Simulation summary

* Cs2Hg6S7 in P42nm: RPBE calculated smallest valence-to-conduction band separation at the same k-point 0.60 eV; vs expt.: band gap = 1.64 eV (direct)
* h-LuMnO3 in P63cm: B3LYP calculated bandgap 2.92 eV; vs expt.: band gap = 1.1 eV (single crystal, onset of optical conductivity)
* spinel CoCr2O4: vdW-DF2 spin moment per Co atom 2.27 Bohr magnetons, spin moment per Cr atom 2.39 Bohr magnetons
* NaNO2 in Imm2: vdW-DF3-opt2 G_iso 12.3 GPa, E_iso 32.4 GPa, polycrystalline Poisson's ratio ν 0.318, elastic stiffness coefficient c11 36.0 GPa, elastic stiffness coefficient c12 23.9 GPa, elastic stiffness coefficient c13 11.2 GPa
* C14 Laves phase NbFe2 in P63/mmc: DFT (PBEsol) unit-cell parameter a 4.706 Å, c-axis length 7.738 Å; vs expt.: a = 4.837, c = 7.885 Å (MgZn2 type, X-ray diffraction)
* NaLiHSiB3O8 in P21/c: BEEF-vdW bulk modulus K 58 GPa
* θ-Fe4Al13 in C2/m: revPBE+D3 mean atomic volume 13.7 Å^3/atom
* MnB4 in P21/c: optB86b-vdW G_iso 239 GPa, E_iso 555 GPa, polycrystalline Poisson's ratio ν 0.163, elastic stiffness coefficient c11 524 GPa, elastic stiffness coefficient c12 89.3 GPa, elastic stiffness coefficient c13 103 GPa
* KNb3O8 in Cmcm: HSE06+D3 (remark: the highest polar mode's) transverse optical phonon frequency at the Γ point 1037 1/cm
* RbTbSe2 in R-3m: vdW-DF3-opt2 mean atomic volume 30.1 Å^3/atom; vs expt.: volume = 30.37 Å³/atom (153 K, diffraction)
* lacunar spinel GaV4Se8 in F-43m: LAK mean atomic volume 21.4 Å^3/atom; vs expt.: volume = 20.02 Å³/atom (diffraction)
* UB4 in P4/mbm: optB86b-vdW magnetic moment 0.00 μB per atom